{"compound": "chalcopyrite ZnGeAs2", "system": "-1.5% equibiaxial strain in (110)", "method": "PBE+D3(BJ)", "volume [Å³/atom]": 22.8, "experiment": "unstrained ZnGeAs2 (I-42d): volume = 22.40 Å³/atom (diffraction)"}
{"compound": "Si2CGe", "space_group": "P3m1", "system": "-1.5% uniaxial strain along [0001]", "method": "DFT-PBE", "volume [Å³/atom]": 15.4}